DFT results

HSE06 run on orthorhombic BaSiO3 finished: theoretical electronic band gap = 6.37 eV
PBEsol run on Ir7Rh intermetallic [Fm-3m, No. 225], Au_Ir (next to 10 Ir and 2 Rh), 1 in 28 (remark: doubtful) finished: substitution energy E_sub = 0.96 eV
r2SCAN run on NiAs-type SnCu, Al_Sn, 1 in 16 finished: lattice parameter along the a axis = 4.113 angstrom, unit-cell edge length c = 5.020 angstrom, average bond length at the dopant site (6 nearest neighbors) = 2.619 angstrom, per-atom volume change ΔV/V0 = -1.291 %
HSE06 run on enargite-type Cu3SbS4, Ge_Cu (site 2 of 2), 1 in 12 (remark: doubtful: it includes the strain energy of another functional's geometry) finished: substitution energy E_sub = 1.53 eV
r2SCAN run on Ba1 Bi1 Cd1 P1 Sr1 [Cmc21, No. 36], (010) facet, 17.0 Å film (remark: doubtful: the gap is so narrow that the bands may be crossed or inverted) finished: theoretical electronic band gap = 0.10 eV
r2SCAN run on Te [P212121] finished: cell volume per atom = 39.4 Å³ per atom; vs experiment: Te (P3121): volume 34.00 Å³/atom (diffraction)
r2SCAN run on Al1 Ga3 P1 Sb3 [Amm2, No. 38], Si_Sb (next to 4 Ga), 1 in 12 finished: lattice parameter along the a axis = 4.172 angstrom, length of lattice vector b = 8.401 angstrom, unit-cell edge length c = 11.92 angstrom, average bond length at the dopant site (4 nearest neighbors) = 2.403 angstrom, per-atom volume change ΔV/V0 = -1.858 %
PET-MAD-S 1.6+D3(BJ) (machine-learned potential) run on Br2 I2 Li1 Y1 [P2/m, No. 10] finished: mixing energy relative to LiYI4 and LiYBr4 in the P2/m structure = 2.467 meV per atom